DFT results

trigonal NbHfSi2C4 (P3m1) | DFT-PBEsol | a 3.266 Å | cell length c 21.79 Å | volumetric mass density 6.197 g/cm³ | average nearest-neighbor distance 1.953 Å | distance from hafnium to the closest atom in its first coordination shell 2.070 Å | maximum first-shell bond length around hafnium 2.275 Å
TiVO4 (I-4m2) | DFT-PBEsol | a 3.744 Å | cell length c 9.373 Å | volumetric mass density 4.115 g/cm³ | average nearest-neighbor distance 1.910 Å | distance from vanadium to the closest atom in its first coordination shell 1.902 Å | maximum first-shell bond length around vanadium 1.927 Å
trigonal Ga3AlN2P2 (P3m1), biaxial ε_∥ = +1.6%, (0001) plane | DFT-PBEsol | a 3.557 Å | cell length c 11.57 Å | volumetric mass density 4.271 g/cm³ | average nearest-neighbor distance 2.060 Å | distance from gallium to the closest atom in its first coordination shell 1.951 Å | maximum first-shell bond length around gallium 2.353 Å
monoclinic Ni2PdPtSi4 (Pm), biaxial ε_∥ = +1.2%, (100) plane | DFT-PBEsol | a 5.284 Å | cell length b 3.472 Å | cell length c 11.75 Å | volumetric mass density 8.181 g/cm³ | average nearest-neighbor distance 2.338 Å | distance from platinum to the closest atom in its first coordination shell 2.408 Å
inverse perovskite PbBa3O | DFT-PBEsol | a 5.437 Å | volumetric mass density 6.562 g/cm³ | average nearest-neighbor distance 2.944 Å | distance from lead to the closest atom in its first coordination shell 3.845 Å | maximum first-shell bond length around lead 3.845 Å; vs lab value: a = 5.489 Å (single crystal, 295 K, single-crystal X-ray diffraction)
orthorhombic WCoP (Pnma), uniaxial strain ε = +0.5% along [010] | DFT-r2SCAN | a 5.744 Å | cell length b 3.747 Å | cell length c 6.680 Å | volumetric mass density 12.65 g/cm³ | average nearest-neighbor distance 2.229 Å | distance from cobalt to the closest atom in its first coordination shell 2.165 Å
hexagonal magnesium sulphide (P63mc), biaxial ε_∥ = -1%, (0001) plane | DFT-PBEsol | a 3.963 Å | cell length c 26.25 Å | volumetric mass density 2.098 g/cm³ | average nearest-neighbor distance 2.436 Å | distance from magnesium to the closest atom in its first coordination shell 2.433 Å | maximum first-shell bond length around magnesium 2.447 Å; vs lab value: unstrained MgS (cubic, Fm-3m): density 2.68 g/cm³ (theoretical density)
orthorhombic W2Ta (Fmmm), biaxial ε_∥ = +0.75%, (001) plane | DFT-PBE | a 3.240 Å | cell length b 4.608 Å | cell length c 13.53 Å | volumetric mass density 18.04 g/cm³ | average nearest-neighbor distance 2.749 Å | distance from tantalum to the closest atom in its first coordination shell 2.805 Å
monoclinic NbTaY2O8 (P2), uniaxial strain ε = +1.5% along [010] | DFT-PBE | a 5.128 Å | cell length b 5.591 Å | cell length c 5.317 Å | volumetric mass density 6.350 g/cm³ | average nearest-neighbor distance 1.984 Å | distance from niobium to the closest atom in its first coordination shell 1.864 Å
rhombohedral Cd2Li2NAs (R3m), pressure: 15 GPa | DFT-PBEsol | a 3.907 Å | cell length c 18.89 Å | volumetric mass density 6.534 g/cm³ | average nearest-neighbor distance 2.227 Å | distance from nitrogen to the closest atom in its first coordination shell 2.011 Å | maximum first-shell bond length around nitrogen 2.359 Å
monoclinic NiIr2CoSi4 (Pm), biaxial ε_∥ = -0.5%, (001) plane | DFT-PBE | a 5.279 Å | cell length b 3.307 Å | cell length c 6.113 Å | volumetric mass density 9.559 g/cm³ | average nearest-neighbor distance 2.350 Å | distance from silicon to the closest atom in its first coordination shell 2.312 Å
LiGaS2 (R3m) | DFT-PBE | a 3.824 Å | cell length c 19.45 Å | volumetric mass density 2.847 g/cm³ | average nearest-neighbor distance 2.269 Å; vs lab value: LiGaS2 (Pna21): density 2.94 g/cm³ (calculated X-ray density)
monoclinic ordered Mg0.6Zn0.4O (C2/m), biaxial ε_∥ = -1.6%, (001) plane | DFT-PBE | a 9.894 Å | cell length b 2.983 Å | cell length c 7.437 Å | volumetric mass density 4.886 g/cm³ | average nearest-neighbor distance 2.107 Å | distance from magnesium to the closest atom in its first coordination shell 2.095 Å
tetragonal niobium monophosphide (I41md), biaxial ε_∥ = +1.6%, (001) plane | DFT-PBEsol | a 3.372 Å | cell length c 11.13 Å | volumetric mass density 6.504 g/cm³ | average nearest-neighbor distance 2.527 Å | distance from phosphorus to the closest atom in its first coordination shell 2.527 Å | maximum first-shell bond length around phosphorus 2.548 Å; vs lab value: unstrained NbP (non-centrosymmetric tetragonal, I41md): a = 3.335, c = 11.379 Å (300 K, powder XRD); unstrained NbP (tetragonal, I41md): density 6.54 g/cm³ (theoretical density)
tetragonal CoMnSr2O6 (P4/mmm), biaxial ε_∥ = -1.5%, (110) plane | DFT-PBE | a 3.797 Å | cell length c 7.672 Å | volumetric mass density 5.782 g/cm³ | average nearest-neighbor distance 2.049 Å | distance from oxygen to the closest atom in its first coordination shell 1.897 Å | maximum first-shell bond length around oxygen 1.939 Å
tetragonal Pb2RuSbO6 (P4/mmm), pressure: 4 GPa | DFT-PBE | a 5.782 Å | cell length c 3.926 Å | volumetric mass density 9.278 g/cm³ | average nearest-neighbor distance 2.154 Å | mean bond length between the Ru site and its 6 nearest neighbours 2.042 Å